DFT results

We ran derived from AMSET without the carriers' screening of phonons (r²SCAN's bands fitted to HSE06's, with spin-orbit coupling), and from the phonons' Boltzmann equation (r²SCAN+rVV10) on MgSb2 (I4122, tetragonal) (temperature: 300) and found that its ZT_max (n-type, T = 600 K, κ_ph scaled from 300 K) is 1.07. We ran DFT-PBEsol on InIrS3 (I41/amd, tetragonal) and found that its calculated direct band gap is 0.53 eV. We ran r²SCAN+U on Mg9Ni16O32 (R3, rhombohedral) and found that its magnetization M is 0.11 Bohr magnetons per atom. We ran DD-r²SCANH with spin-orbit coupling on defect chalcopyrite ZnGa2Te4 and found that its minimum direct energy gap less the fundamental gap with the dielectric-dependent hybrid DD-r²SCANH is 0.21 eV. When SiTeSe (C2/m, monoclinic) is calculated with r²SCAN+rVV10, the theoretical density is 4.11 g/cm³, the ΔE vs. competing phases is 32 meV per atom and the cohesive energy (E_coh) is 3.60 eV/atom. When TiB4 (Immm, orthorhombic) is calculated with DFT (r2SCAN), the E_f is -0.26 eV/atom. When LiAu4 (I4/m, tetragonal) is calculated with DFT (r2SCAN), the room-temperature resistivity is 6.6 μΩ·cm. When CaIrAl (Pnma, orthorhombic) is calculated with DFT (r2SCAN), the magnetization M is 0.00 Bohr magnetons per atom. When CoGa (R-3m, rhombohedral) is calculated with DFT (r2SCAN), the shear modulus G is 81 GPa and the E-modulus is 209 GPa. We ran r²SCAN+D4 on Se5S (C2) and found that its shear modulus G is 9 GPa and its E-modulus is 24 GPa. We ran DFT (r2SCAN) on PrW4Si2 (Cmmm, orthorhombic) and found that its E_f is -0.04 eV/atom. We ran r²SCAN with independent particles and HSE06's gap, at long wavelengths on Li2In4Se4S (P-3m1, trigonal) and found that its zero-frequency birefringence at the independent-particle level is 0.208 and its independent-particle refractive index in the long-wavelength limit is 2.64. When a (0001) slab of GdTa3O6 (P6322, hexagonal) is calculated with DFT (r2SCAN), the WF is 3.12 eV. When CsUO3 (Pm-3m, cubic) is calculated with DFT (r2SCAN), the volume is 16.9 Å³ per atom. We ran DFT (r2SCAN) on CaNd3Sc4Te8 (P63mc, hexagonal) and found that its a* − b* is 19. We ran Boltzmann equation in r²SCAN+U, with Pb's mass set to 69 on Pb2MoO4 (P21/c, monoclinic) (temperature: 300, mass of: Pb, mass: 69.0) (remark: without scattering by spins) and found that its κ_l,avg (300 K, BTE, r2SCAN+U, mass of one element modified) is 3.37 W/m·K, its lattice thermal conductivity along the most conductive direction at room temperature from the Boltzmann transport equation (r2SCAN+U, atomic mass of one element changed) is 4.13 W/m·K, its κ_lat along the lowest-conductivity axis (T = 300 K, BTE, r²SCAN+U, mass of one atomic species changed) is 2.98 W/m·K, its max/min anisotropy of κ_lat at room temperature from the r2SCAN+U phonon BTE with mass substitution on one element is 1.39, its isotopically pure κ_lat at room temperature (orientational average, phonon BTE, r²SCAN+U, mass substitution on one element) is 3.37 W/m·K and its r²SCAN+U phonon BTE thermal conductivity in the a direction at room temperature with a modified mass for one atomic species is 4.13 W/m·K. When LiCdBS3 (Cc) is calculated with r²SCAN, static, by perturbation theory, the powder-averaged static SHG coefficient is 12.33 pm/V and the maximum static SHG coefficient for parallel polarizations is 22.71 pm/V. We ran hybrid DFT (HSE06) on CuCdScO3 (R3m, rhombohedral) and found that its calculated band gap is 2.27 eV. When CuZnAuSiTe4 (I-4, tetragonal) is calculated with AMSET without the carriers' screening of phonons (r²SCAN's bands fitted to HSE06's, with spin-orbit coupling), the AMSET-calculated mobility at room temperature for an electron concentration of 10¹⁹ cm⁻³ is 277 cm2/V·s. We ran DFT (r2SCAN) on CuPN2 (I-42d) and found that its shear modulus G is 108 GPa and its E-modulus is 279 GPa. We ran r²SCAN+rVV10 on KTlIn2TeSe3 (P21) and found that its calculated band gap is 2.01 eV. When Sn(C2H6)(HF)2F2·2H2O (P1) is calculated with r²SCAN+rVV10, the E_f is -1.04 eV/atom. When Nb2O3N (Imm2, orthorhombic) is calculated with DFT (r2SCAN), the calculated band gap is 0.00 eV. We ran r²SCAN+U on Co3Mn7O11 (P21, monoclinic) and found that its volume is 12.1 Å³ per atom. We ran DFT (r2SCAN) on ScHf3N4 (R-3m, rhombohedral) and found that its theoretical density is 11.47 g/cm³, its ΔE vs. competing phases is 32 meV per atom, its cohesive energy (E_coh) is 7.31 eV/atom and its density of states at the Fermi level is 0.26 per eV per atom. When the (110) surface of NOF (Pnma) is calculated with r²SCAN+rVV10, the surface energy per unit area is 0.15 J/m2. We ran DFT-PBEsol on PrAu3In2 (P-3m1, trigonal) (remark: 4f moments left out) and found that its magnetization M is 0.00 Bohr magnetons per atom. We ran DFT (r2SCAN) on ScWC (F-43m, cubic) and found that its volume is 14.2 Å³ per atom. We ran DFT (r2SCAN) on NiBe2Al4 (Cmcm, orthorhombic) and found that its E_f is -0.15 eV/atom. When Ga (P63/mmc, hexagonal) is calculated with DFT (r2SCAN), the volume is 17.9 Å³ per atom. Experimentally, Ga (Cmcm) has a volume of 18.68 Å³/atom (257 K, diffraction). We ran DFT (r2SCAN) on Na2O2 (P-62m, hexagonal) and found that its compression modulus is 57 GPa. When Y2PaRh2 (C2/c) is calculated with DFT-PBEsol, the theoretical density is 8.90 g/cm³ and the density of states at the Fermi level is 0.96 per eV per atom.